Simulation summary

CSi9Sn2 in P3m1, neutral Sn-site vacancy (V_Sn) (next to 4 Si), 36 atoms per supercell | HSE06 | DOS within ~0.4 eV of EF 0.121 states/eV per atom
L12 Fe3Ni in Pm-3m | GGA-PBEsol | a 3.483 Å | theoretical density 8.888 g/cm³ | mean nearest-neighbor separation 2.463 Å | minimum distance between any two atoms 2.463 Å
Cd4S3Se in P3m1, neutral Cd vacancy (site 3 of 4), 32-atom cell, from the pure elements | r²SCAN | energy of formation 4.31 eV
Pd8SbTe2 in C2/m, (1 0 0) surface plane, d_slab = 21.4 Å | optPBE-vdW | work function Φ 4.70 eV
Zn25Fe2Se27 in I-4m2, middle pair | GAM (remark: doubtful: it includes the strain energy of another functional's geometry) | pair association energy (negative favors association) -0.040 eV
Ir2Co in I4/mmm, (110) surface, 9.4 Å film | r²SCAN | work function Φ 5.24 eV
scheelite dysprosium vanadate, (0 0 1) surface plane, d_slab = 8.3 Å | GGA-PBEsol | mean nearest-neighbor separation 1.809 Å | vertical distance between the film's topmost and bottommost nuclei 7.335 Å | minimum distance between any two atoms 1.687 Å
cubic double perovskite strontium aluminum niobate, Cr replacing Nb (Cr_Nb), site fraction 1/4 | r²SCAN | a 7.737 Å | average distance from the dopant site to its 6 nearest neighbors 1.890 Å | relative variation of the volume per atom -1.914 %
strontium orthostannate (Sr2SnO4) in P4_2/ncm, C replacing O (C_O) (site 1 of 3), site fraction 1/16 | HSE06 | calculated maximum bandgap in the neighbourhood of the Fermi energy 1.790 eV | calculated highest occupied to lowest unoccupied eigenvalue gap 1.790 eV | net spin magnetisation per cell 2 μ_B | largest on-site spin moment 1.224 μ_B [experimental value: undoped Sr2SnO4 (Cmce): optical gap = 4.6 eV (roughly, at an unstated temperature, by optical absorption)]
KVS2O8 in R-3, neutral S interstitial, 36-atom cell, from the pure elements | HSE06 (remark: doubtful: it includes the strain energy of another functional's geometry) | energy of formation 3.75 eV
cadmium diarsenide (CdAs2) in Pna2_1 | SCAN (remark: doubtful: it includes the strain energy of another functional's geometry) | enthalpy of formation -0.11 eV atom⁻¹ [experimental value: CdAs2 (I4122): formation enthalpy = -23.4 kJ/mol (by electromotive force measurements)]
Nb6SeTe in Pm-3 | rSCAN (remark: doubtful: it includes the strain energy of another functional's geometry) | excess enthalpy over a mechanical mixture of Pm-3n Nb3Te and Pm-3n Nb3Se 18.70 meV/atom
AgAu2Sn in P4/mmm, neutral Au-site vacancy (V_Au), supercell size: 32 atoms, reference: pure elements | vdW-DF-cx (remark: doubtful: it includes the strain energy of another functional's geometry) | energy of formation 1.00 eV
Pt6Cu8SnPb in P-1 | r²SCAN | average volume per atom 14.3 Å³/atom
CoIn8 in P-62m, (10-10) surface plane, d_slab = 6.7 Å | GGA-PBEsol | work function Φ 4.32 eV
CHf3N2Nb in I4mm, (1 0 0) surface plane, d_slab = 4.5 Å | HSE06 | work function Φ 2.80 eV